DFT results

Q: What does PBEsol give for Cd2InNaS3Se in Cm?
A: The aggregate compressional wave velocity VP is 3.832 km/s, the transverse acoustic velocity vT in polycrystalline form is 1.719 km/s and the ΘD (elastic) is 194.1 K.

Task: estimate the WC result for KLi2RbTe2 in P4mm.
Answer: calculated band gap 2.34 eV

Task: estimate the r²SCAN result for B2NP in P-4m2.
Answer: formation energy from the elements -0.36 eV per atom

Task: estimate the SevenNet-0 (machine-learned potential) result for GeRuZr2 in P21/m.
Answer: bulk modulus B 123 GPa

Q: What does r²SCAN give for TaNbGe3As in Cm (remark: without LO-TO splitting)?
A: The highest-frequency Γ mode without LO–TO splitting is 264 cm^-1.

Task: estimate the HSE06 result for AsHSr in P21/m (+0.8% biaxial strain parallel to (010)).
Answer: calculated band gap 1.23 eV

When CdTe (F-43m) is measured, the volume is 34.01 Å³/atom (diffraction).
Q: What does LDA give for cadmium telluride?
A: The cell volume per atom is 33.6 A^3/atom.

Task: estimate the PBEsol result for CaLaRu2Sn2 in P4mm (+3% biaxial strain in the (001) plane).
Answer: cell volume per atom 24.7 A^3/atom

Q: What does PET-MAD-S 1.6 (machine-learned potential) give for GaSi2Y2 in Immm?
A: The Hill-averaged shear modulus GH is 47.79 GPa, the Young's modulus (Voigt–Reuss–Hill average) is 116.7 GPa, the Poisson's ratio (Voigt–Reuss–Hill average) is 0.221, the aggregate compressional wave velocity VP is 5.201 km/s, the transverse acoustic velocity vT in polycrystalline form is 3.112 km/s and the ΘD (elastic) is 375.0 K.

Q: What does r²SCAN give for YFe2GeSi in I4mm (+1.5% biaxial strain in the (001) plane, other dimensions held) (remark: doubtful: it relaxed to a cell whose proportions differ from the given one's by over 8%)?
A: The average DOS within approximately ±0.2 eV of the Fermi level is 0.319 states/eV per atom, the near-EF spin polarization is -3.79 %, the largest local spin magnetic moment μ_spin is 2.748 Bohr magnetons, the energy relative to the unstrained structure is 6.286 meV per atom and the ⟨σ∥⟩ (tension positive) is 3.969 GPa.

Task: estimate the SevenNet-l3i5 (machine-learned potential) result for ScAgIn2 in Fm-3m.
Answer: lowest optical phonon frequency at Γ (imaginary shown as negative) 69.12 cm^-1

Q: What does BEEF-vdW give for AsGaIn4Sb4 in R3m (remark: doubtful: it includes the strain energy of another functional's geometry)?
A: The formation energy from the elements is -0.11 eV per atom.

Q: What does r2SCAN+D3(BJ) give for Ga3Al3TeSe2S3 in P31m (+2% biaxial strain in the (0001) plane, other dimensions held) (remark: without LO-TO splitting)?
A: The highest-frequency Γ mode without LO–TO splitting is 412 cm^-1.

Task: estimate the r2SCANh result for ZnAl2GeN4 in Pm.
Answer: cell volume per atom 10.8 A^3/atom

Q: What does PBEsol give for LaLi2Se4Y in P2/m?
A: The cell volume per atom is 23.6 A^3/atom.

Task: estimate the PET-MAD-S 1.6 (machine-learned potential) result for AuCl3Rb4 in Pm-3m.
Answer: aggregate compressional wave velocity VP 2.715 km/s, transverse acoustic velocity vT in polycrystalline form 1.563 km/s and ΘD (elastic) 154.4 K

Q: What does LDA give for Cl4PbSn in P-1?
A: The reciprocal of the direction-averaged inverse hole effective mass is 2.143 m₀.

Q: What does PBEsol+D3(BJ) give for H6Li3NaRb2 in C2 (remark: doubtful: it includes the strain energy of another functional's geometry)?
A: The mixing energy relative to RbNa2H3 and RbLi2H3 in the Immm structure is 10.49 meV per atom.

Task: estimate the PBEsol result for Au2SrZn in R-3m.
Answer: directionally averaged resistivity–mean free path product 13.30 10⁻¹⁶ Ω m², in-plane ρλ product 10.49 10⁻¹⁶ Ω m², ρλ product along [001] 28.54 10⁻¹⁶ Ω m², Poisson's ratio (Voigt–Reuss–Hill average) 0.315, aggregate compressional wave velocity VP 3.073 km/s and transverse acoustic velocity vT in polycrystalline form 1.596 km/s

Q: What does PBEsol give for Ba3La4O9 in R3?
A: The elastic stiffness c44 is 23.88 GPa, the Poisson's ratio (Voigt–Reuss–Hill average) is 0.354, the aggregate compressional wave velocity VP is 4.786 km/s, the transverse acoustic velocity vT in polycrystalline form is 2.277 km/s and the ΘD (elastic) is 284.5 K.

Task: estimate the PBEsol result for Co3Si in P63/mmc (under uniaxial strain of -1.2% in the [0001] direction) (remark: without LO-TO splitting).
Answer: highest-frequency Γ mode without LO–TO splitting 391 cm^-1

Task: estimate the PET-MAD-S 1.6 (machine-learned potential) result for GaPtTi6 in Pm-3 (remark: without LO-TO splitting).
Answer: highest-frequency Γ mode without LO–TO splitting 289 cm^-1

Measurements on unstrained LiO (P63/mmc) find an optical gap of 3.0 eV (powder, 295 K, UV/Vis diffuse reflectance).
Q: What does HSE06 give for lithium peroxide in P-62m (under uniaxial strain of +2% in the [1-100] direction)?
A: The calculated Eg^dir is 5.092 eV.

Task: estimate the GFN1-xTB (tight binding) result for Pb3CdTe4 in Pmmm (+2% biaxial strain in the (001) plane, other dimensions held).
Answer: energy relative to the unstrained structure 13.83 meV per atom and ⟨σ∥⟩ (tension positive) 3.531 GPa